stannite CuZn2GaSe4 (I-42m) by r²SCAN+rVV10 => density 5.47 g/cm³, energy above competing phases 4 meV/atom, cohesive energy 3.35 eV/atom
orthorhombic Ca₇Ge₆ (No. 62) by r2SCAN meta-GGA (remark: the magnetic order is undecided) => magnetic moment 0.04 μB/atom
LiHg2AlSe4 (I-4), (103) surface by r²SCAN+rVV10 => surface energy 0.51 J/m2
triclinic Sn₈Ge₁₅VO₄₈ (No. 1) by r2SCAN meta-GGA (remark: the magnetic order is undecided) => magnetic moment 0.01 μB/atom
monoclinic BaAs₂O₆ (No. 15) by r2SCAN meta-GGA => depth of the self-trapped hole's level 2.42 eV, hole self-trapping energy 0.879 eV
rhombohedral CrScCa₃O₆ (No. 167) by r2SCAN meta-GGA => volume 11.9 Å³/atom
monoclinic MnCu₄Te₄ (No. 12) by r2SCAN meta-GGA (remark: the magnetic order is undecided) => magnetic moment 0.46 μB/atom
Nb2SiTe4 (P-1) by r²SCAN+D4 => exfoliation energy 16.6 meV/Å²
rhombohedral Cd₄RbAs₃(0001) surface (No. 166) by r2SCAN meta-GGA => surface energy 0.39 J/m2
orthorhombic CaKI₃ (No. 63) by a hybrid's calculation of manganese's light (HSE06 ΔSCF on r²SCAN+U's structure, scaled to measurement) => energy of Mn²⁺'s emission 2.113 eV
orthorhombic Sc₂YSb (No. 63) by r²SCAN+rVV10 => elongation of the equilibrium shape 1.01, flatness of the equilibrium shape 1.1, share of the equilibrium shape on its main form of face 46 %, mean surface energy of the equilibrium shape 1.22 J/m², formation energy of a 5 nm particle -0.510 eV per atom, sphericity of the equilibrium shape 0.94
monoclinic HfCu₂Ba₂S₅ (No. 12) by HSE06 hybrid DFT => volume 22.4 Å³/atom
Ni₆Nb₇ mu phase(0001) surface by the study of adsorption in BEEF-vdW (on RPBE's structures) => spread of the adsorption energy of H over BEEF-vdW's ensemble 0.08 eV, spread of the adsorption energy of OH over BEEF-vdW's ensemble 0.20 eV, spread of the adsorption energy of H less that of OH over BEEF-vdW's ensemble 0.14 eV
rhombohedral NbCsF₆ (No. 148) by r2SCAN meta-GGA => density 3.89 g/cm³, cohesive energy 4.98 eV/atom
Th2S3-type Ti2O3 (Pnma) by r²SCAN+U => volume 9.2 Å³/atom [experiment: Ti2O3 (R-3c): volume = 10.53 Å³/atom (diffraction)]
rhombohedral TiSrO₃ (No. 160) by r²SCAN for the defects, against the other code's G0W0 band edges => p-type doping limit above G0W0's valence-band top 1.22 eV
monoclinic Hf₅O₂N₅ (No. 12), B interstitial by DFT-LDA => binding energy of one added B atom -0.95 eV, volume that one added B atom takes up 2.7 Å³, change of the cell's net moment with one B atom added 0.00 μB
monoclinic RuNiLaSrO₆ (No. 8) by r2SCAN meta-GGA => magnetic moment 0.00 μB/atom
SrLa2WO7 (P21/c) by r²SCAN+rVV10 => bulk modulus 103 GPa
monoclinic Ag₈WGe₇Si₈P₂₄ (No. 8) by r2SCAN meta-GGA => density 4.34 g/cm³, energy above competing phases 67 meV/atom, cohesive energy 3.74 eV/atom, states at Fermi level 0.11 per eV per atom
rhombohedral ZnSnB₂O₆ (No. 148), face: (1 0 4) by a search for surface states (r²SCAN) => computed gap at the face 2.79 eV
BaYCuTe3 (Cmcm) by r²SCAN+rVV10 => density 6.01 g/cm³, energy above competing phases -33 meV/atom, cohesive energy 4.50 eV/atom
tetragonal IrMoTa₂(001) surface (No. 131) by r2SCAN meta-GGA => surface energy 3.07 J/m2
hexagonal MoNbSe₄ (No. 187) by r²SCAN+rVV10 => computed band gap 0.00 eV
triclinic MoZnO₄(01-1) surface (No. 2) by r2SCAN meta-GGA => surface energy 0.31 J/m2
B1 PbS by RPA on RPBE's orbitals, for r²SCAN's lowest face => surface energy by the RPA 0.41 J/m²
Sc3VO6 (R-3) by r2SCAN meta-GGA (remark: the magnetic order is undecided) => magnetic moment 0.20 μB/atom
Al2GeS (I-42d) by HSE06 hybrid DFT => magnetic moment 0.00 μB/atom
triclinic W₈SnBa₇N₂₄(111) surface (No. 1) by r2SCAN meta-GGA => surface energy 0.61 J/m2
hexagonal GaTi₆Si(30-31) surface (No. 187) by r2SCAN meta-GGA => surface energy 2.10 J/m2
tetragonal HfBa₂O₄(100) surface (No. 139) by r2SCAN meta-GGA => adsorption energy of F by the try's functional 0.114 eV
rhombohedral La₄As₃S (No. 166) by r²SCAN+rVV10 => volume 28.4 Å³/atom